compound & symmetry & system & measured & theory & remark & result \\
\hline
SrY2O4 & Pnma & interstitial Sr, in the growth that favours it most & - & r2SCAN with HSE06 band edges & further charges may be stable & defect formation energy at the valence band maximum (q = +2) -2.31 eV; defect formation energy at the valence band maximum (q = 0) 7.88 eV \\
CdZn$_4$S$_5$ & No. 156 & - & CdZn4S5 (alloy, F-43m): band gap 3.25 eV (film, 190 nm, optical absorption) & r²SCAN & - & calculated smallest direct gap 1.97 eV \\
C$_4$H$_{10}$N$_4$Na$_2$O$_7$ & No. 2 & - & - & r2SCAN+rVV10 & - & hull distance 426 meV/atom; atomisation energy per atom 4.10 eV per atom; D$_{calc}$ 1.80 g/cm3 \\
CoAsS & No. 31 & interstitial H (H$_\text{i}$), growth conditions most conducive to defect formation & - & r2SCAN with HSE06 band edges & - & defect formation energy at the valence band maximum (q = +1) 1.60 eV; defect formation energy at the valence band maximum (q = 0) 2.40 eV \\